DFT results

[DFT-PBE] Fe2Pt3Ni3 (space group P4mm): density of states within about 0.2 eV of the Fermi level = 0.838 states/eV per atom, spin polarisation near the Fermi level = -53.73 %, largest spin moment on one atom = 3.145 μB
[rev-vdW-DF2] WVS2Te2 (space group P-6m2), in the unit cell of WMoS2Te2: density of states within about 0.2 eV of the Fermi level = 0.433 states/eV per atom, spin polarisation near the Fermi level = -29.86 %, largest spin moment on one atom = 0.742 μB
[DFT-PBE] rutile-type tungsten(IV) oxide, +2.4% isotropic strain within the (001) plane (remark: doubtful): density of states within about 0.2 eV of the Fermi level = 0.230 states/eV per atom
[WC] aluminium (Al), +1% isotropic strain within the (001) plane: density of states within about 0.2 eV of the Fermi level = 0.388 states/eV per atom, mean Fermi velocity = 14.94 10⁵ m/s
[TPSS] ordered Hf0.75Ti0.25N (space group Cmmm), +2% isotropic strain within the (100) plane: density of states within about 0.2 eV of the Fermi level = 0.366 states/eV per atom
[optB88-vdW] Pb5C4Ge (space group P3m1): density of states within about 0.2 eV of the Fermi level = 0.242 states/eV per atom
[DFT (r2SCAN)] LiNiH2 (space group P4/mmm), pressure: 10 GPa: density of states within about 0.2 eV of the Fermi level = 0.161 states/eV per atom, mean Fermi velocity = 7.590 10⁵ m/s
[DFT (r2SCAN)] CoPt3Ge4 (space group Pm), +2.25% isotropic strain within the (001) plane (remark: doubtful: the average over energy may be far from the value at the Fermi level itself, and can even change the other way): density of states within about 0.2 eV of the Fermi level = 0.323 states/eV per atom
[DFT-PBEsol] RbCuScN2 (space group P-4m2), +1% uniaxial strain parallel to [100]: density of states within about 0.2 eV of the Fermi level = 0.690 states/eV per atom, largest spin moment on one atom = 0.000 μB
[DFT-PBE] KScCuO3 (space group Imm2): density of states within about 0.2 eV of the Fermi level = 0.177 states/eV per atom
[DFT-PBE] Ag2CuSn (space group P21/m) (remark: doubtful: the k-mesh, or the interpolation on it, may be too coarse): density of states within about 0.2 eV of the Fermi level = 0.262 states/eV per atom
[optB88-vdW] ordered Ge0.125Si0.875 (space group R3), +2.4% isotropic strain within the (0001) plane: density of states within about 0.2 eV of the Fermi level = 0.098 states/eV per atom
[DFT-PBEsol] Fe2RhCo (space group Cmmm), (100) plane strained biaxially by +1.5%, remaining dimensions unchanged: density of states within about 0.2 eV of the Fermi level = 0.929 states/eV per atom, spin polarisation near the Fermi level = -66.89 %, largest spin moment on one atom = 2.936 μB, energy relative to the unstrained cell = 7.155 meV/atom, mean in-plane stress, positive in tension = 6.504 GPa
[DFT (LDA)] ordered W0.25Mo0.75N (space group P-3m1): density of states within about 0.2 eV of the Fermi level = 0.429 states/eV per atom
[DFT (LDA)] tetragonal rutile vanadium(IV) oxide: density of states within about 0.2 eV of the Fermi level = 0.789 states/eV per atom, shear modulus (Hill average) = 123.5 GPa, Young's modulus (Hill average) = 322.7 GPa, elastic constant C11 = 358.7 GPa, elastic constant C12 = 275.7 GPa, elastic constant C13 = 195.0 GPa
[DFT-PBE] ordered HgSe0.5Te0.5 (space group R-3m): density of states within about 0.2 eV of the Fermi level = 0.623 states/eV per atom, mean Fermi velocity = 5.777 10⁵ m/s
[DFT-PBEsol] iron diboride (FeB2) (space group P6/mmm), +2.4% uniaxial strain parallel to [0001]: density of states within about 0.2 eV of the Fermi level = 0.801 states/eV per atom, mean Fermi velocity = 2.785 10⁵ m/s, spin polarisation near the Fermi level = -57.27 %, largest spin moment on one atom = 0.643 μB, uniaxial stress, positive in tension = 5.129 GPa
[DFT (r2SCAN)] TaOSe (space group Cmmm): density of states within about 0.2 eV of the Fermi level = 0.406 states/eV per atom
[DFT-PBEsol] ZrNbC2 (space group P4/mmm), in the unit cell of TiNbC2: density of states within about 0.2 eV of the Fermi level = 0.287 states/eV per atom, mean Fermi velocity = 7.025 10⁵ m/s
[DFT-PBEsol] Al3Cu (space group Pm-3m) (remark: doubtful): density of states within about 0.2 eV of the Fermi level = 0.359 states/eV per atom, mean Fermi velocity = 12.13 10⁵ m/s
[rSCAN] Sc3Si2Cl (space group P-3m1): density of states within about 0.2 eV of the Fermi level = 0.308 states/eV per atom
[DFT-PBE] zirconium monocarbide (ZrC) (space group Fm-3m), in the unit cell of TaC: density of states within about 0.2 eV of the Fermi level = 0.136 states/eV per atom, shear modulus (Hill average) = 223.6 GPa, Young's modulus (Hill average) = 563.5 GPa, elastic constant C11 = 825.2 GPa, elastic constant C12 = 175.2 GPa, elastic constant C44 = 173.4 GPa; vs measured: unstrained ZrC (Fm-3m): shear modulus = 162 GPa, C11 = 470 GPa (roughly, at room temperature, from phonon dispersion curves), C12 = 100 GPa (roughly, at room temperature, from phonon dispersion curves), C44 = 160 GPa (roughly, at room temperature, from phonon dispersion curves); unstrained ZrC (cubic, Fm-3m): Young's modulus = 390 GPa (300 to 700 K)
[AM05] SrMgH4 (space group P4/mmm): density of states within about 0.2 eV of the Fermi level = 0.056 states/eV per atom
[optB88-vdW] MgIrAs2 (space group R3m), in the unit cell of MgIrP2: density of states within about 0.2 eV of the Fermi level = 0.491 states/eV per atom, mean Fermi velocity = 5.585 10⁵ m/s